First-principles data

- LuMoO4Cl (space group P-1): BEEF-vdW theoretical electronic band gap 2.97 eV
- TiTaV2Ge2 (space group P4mm): PBEsol+DMFT maximum long-time d-shell magnetic moment in the paramagnetic phase 0.116 Bohr magnetons, maximum instantaneous local moment of a d shell 1.821 Bohr magnetons, quasiparticle mass enhancement factor m*/mb 1.175
- ordered Cs0.2K0.8F (space group C2/m): hybrid DFT (HSE06) theoretical electronic band gap 7.90 eV
- Ba2Ag2Se3 (space group C2/m): DFT (PBEsol) formation energy from the elements -1.21 eV/atom
- Sc3Zr (space group P4/mmm): DFT (PBEsol) atomic volume 23.1 Å^3/atom
- ZrSiC2 (space group P3m1): hybrid DFT (HSE06) theoretical minimum vertical band gap 1.515 eV
- ZnScSe2 (space group R-3m): PET-OMat-S (machine-learned potential) lowest optical phonon frequency at Γ (imaginary shown as negative) 74.11 1/cm
- CsLiSO4 (space group F-43m): hybrid DFT (HSE06) theoretical electronic band gap 7.10 eV
- In4Al3P6Sb (space group Cm), +1.5% shear strain between [001] and [010]: DFT (r2SCAN) (remark: without LO-TO splitting) maximum zone-center phonon frequency (no LO-TO splitting) 430 1/cm
- YLuV2O8 (space group I-4): PET-OMat-S (machine-learned potential) single-crystal elastic constant C44 52.59 GPa, Poisson's ratio (Voigt–Reuss–Hill average) 0.326, speed of sound (longitudinal, polycrystalline) 6.185 km s⁻¹, transverse wave speed cT in a polycrystalline solid 3.144 km s⁻¹, θD^el 459.9 K
- La3AuCu2 (space group P4/mmm): DFT (LDA) (remark: doubtful) DOS within ~0.2 eV of EF 0.959 states/eV per atom
- CaNi2P2 (space group Fmmm), keeping the SmNi2P2 lattice: HSEsol DOS within ~0.4 eV of EF 0.319 states/eV per atom
- RbCl2 (space group I4/mmm): PBEsol+D4 (remark: without LO-TO splitting) maximum zone-center phonon frequency (no LO-TO splitting) 357 1/cm
- ordered Sn0.5Ge0.2Si0.3 (space group R3m): DFT (r2SCAN) incompressibility 55 GPa
- PbZn4SSe4 (space group I-4m2): DFT (LDA) (remark: doubtful: it includes the strain energy of another functional's geometry) formation energy from the elements -0.55 eV/atom
- NiPtCu8 (space group P4/m): EAM (force field) transverse wave speed cT in a polycrystalline solid 2.355 km s⁻¹, θD^el 346.4 K
- OsPdP (space group F-43m): hybrid DFT (HSE06) DOS within ~0.2 eV of EF 0.288 states/eV per atom, average Fermi velocity 10.26 10⁵ m/s, GH 110.2 GPa, E_Hill 290.2 GPa, single-crystal elastic constant C11 532.7 GPa, single-crystal elastic constant C12 129.9 GPa
- omega-phase Ti, uniaxial strain ∥ [1-100]: +1.2%: GFN1-xTB (tight binding) atomic volume 18.3 Å^3/atom [observed: unstrained Ti (P63/mmc): volume 17.66 Å³/atom (diffraction)]
- Mg2Cd2Hg2TeS5 (space group C2): DFT (r2SCAN) direction-averaged hole mass mh (harmonic mean) 0.379 mₑ, GH 16.15 GPa, E_Hill 44.09 GPa, largest normal-mode wavenumber at the simulation cell's Brillouin-zone center 337.7 1/cm, excess enthalpy over a mechanical mixture of Imm2 MgCdHgS3 and Imm2 MgCdHgTe3 22.94 meV atom⁻¹, Poisson's ratio (Voigt–Reuss–Hill average) 0.365
- ZrTiS3Se (space group Cm): r2SCAN+D3(BJ) lattice parameter a 6.198 Å, unit-cell parameter b 3.580 Å, lattice parameter c 11.71 Å, mass per unit volume 4.015 g cm⁻³, mean nearest-neighbour distance 2.511 Å, average distance from Ti to its 6 nearest neighbors 2.506 Å
- W2Ta (space group Cmmm): PET-OMat-S (machine-learned potential) (remark: without LO-TO splitting) maximum zone-center phonon frequency (no LO-TO splitting) 201 1/cm
- GdTeCl (space group P4/nmm): DFT (r2SCAN) incompressibility 65 GPa
- BaNi2P2 (space group I4/mmm), (001)-plane biaxial strain: +3.6%: vdW-DF atomic volume 20.0 Å^3/atom
- AsSeBr (space group P2_1/m): vdW-DF3-opt2 (remark: without LO-TO splitting) maximum zone-center phonon frequency (no LO-TO splitting) 250 1/cm
- Cu2GaAlO4 (space group P-3m1), pressure: 12 GPa: DFT (PBEsol) atomic volume 9.8 Å^3/atom
- Li6OSI2 (space group Fm-3m): SCAN+rVV10 formation energy from the elements -1.66 eV/atom
- InAl2N3 (space group Cmc2_1): DFT (r2SCAN) theoretical electronic band gap 2.75 eV
- Ba2Sr2Bi2O (space group I4/mmm): DFT (r2SCAN) atomic volume 35.2 Å^3/atom
- Y4PdZn2Al (space group R-3m): r2SCAN+D3(BJ) theoretical electronic band gap 0.00 eV
- Zn3Se2Te (space group P3m1): DFT (PBEsol) θD^el 250.6 K
- KRbAsOF5 (space group Imm2): AM05 atomic volume 17.5 Å^3/atom
- Fe7Ni (space group Im-3m): DFT (LDA) atomic volume 10.5 Å^3/atom